{"formula": "Rh2 Sb1", "sg": "P6₃/mmc", "xc": "DFT (r2SCAN)", "mean atomic volume [Å^3/atom]": 17.8, "experimental value": "Rh2 Sb1 (Pnma): volume 15.89 Å³/atom (diffraction)"}
{"formula": "2H delafossite YCuO₂", "case": "+1.6% uniaxial strain along [0001]", "xc": "DFT (r2SCAN)", "strain energy [meV per atom]": 2.694, "uniaxial tensile stress (negative in compression) [GPa]": 3.555}
{"formula": "C1 Ge1 Si2", "sg": "I4̄2d", "case": "-2.25% biaxial strain in the (001) plane, other dimensions held", "xc": "DFT-PBEsol", "strain energy [meV per atom]": 15.57, "mean in-plane stress σ_∥ (positive = tensile) [GPa]": -7.740}
{"formula": "KLi2VO4", "sg": "I-42m", "case": "at 2.5 GPa", "xc": "MS0", "mean atomic volume [Å^3/atom]": 12.0}
{"formula": "Ca1 Mg1 S3 Sr1", "sg": "C2/c", "case": "on the lattice of SrCaMgSe3", "xc": "DFT-PBEsol", "remark": "without LO-TO splitting", "highest-frequency Γ mode without LO–TO splitting [cm-1]": 251}
{"formula": "Al2 As1 In2 P2 Sb1", "sg": "P1", "xc": "hybrid DFT (HSE06)", "calculated bandgap [eV]": 1.54}
{"formula": "CaPb2SnTe4", "sg": "P2/m", "xc": "mBJ", "calculated smallest direct gap [eV]": 0.870}
{"formula": "Nb2Pd3", "sg": "Immm", "case": "+3% uniaxial strain along [010], other dimensions held", "xc": "DFT (r2SCAN)", "avg. NN distance r_NN [Å]": 2.768, "minimum first-shell distance around Nb [Å]": 2.762, "longest Nb bond length in the first coordination shell [Å]": 3.013}
{"formula": "Be1 Ge2 N4 Zn1", "sg": "I4̄", "xc": "revPBE0", "mean atomic volume [Å^3/atom]": 10.3}
{"formula": "Ga3NPSb", "sg": "P3m1", "xc": "DFT-PBEsol", "compression modulus [GPa]": 76}
{"formula": "Co3 Ge1 Pd1 Si3", "sg": "R3", "xc": "PET-OMat-S (machine-learned potential)", "lowest zone-center optical phonon frequency (negative if imaginary) [cm-1]": 117.4}
{"formula": "Cu2 Ga1 Se4 Y1", "sg": "I4̄2m", "xc": "DFT-PBEsol", "lowest zone-center optical phonon frequency (negative if imaginary) [cm-1]": 32.57}
{"formula": "Cs2 F4 Zn1", "sg": "I4/mmm", "xc": "LAK", "calculated smallest direct gap [eV]": 6.449}
{"formula": "Ba2 Pt1 Sr3", "sg": "C2/m", "xc": "PET-OMAD-S (machine-learned potential)", "mean atomic volume [Å^3/atom]": 47.2}
{"formula": "Ca1 S1 Se2 Zn2", "sg": "I4̄m2", "xc": "mBEEF", "formation energy [eV/atom]": -1.10}
{"formula": "Na2ScInBr6", "sg": "R3", "xc": "optPBE-vdW", "lowest zone-center optical phonon frequency (negative if imaginary) [cm-1]": 36.60}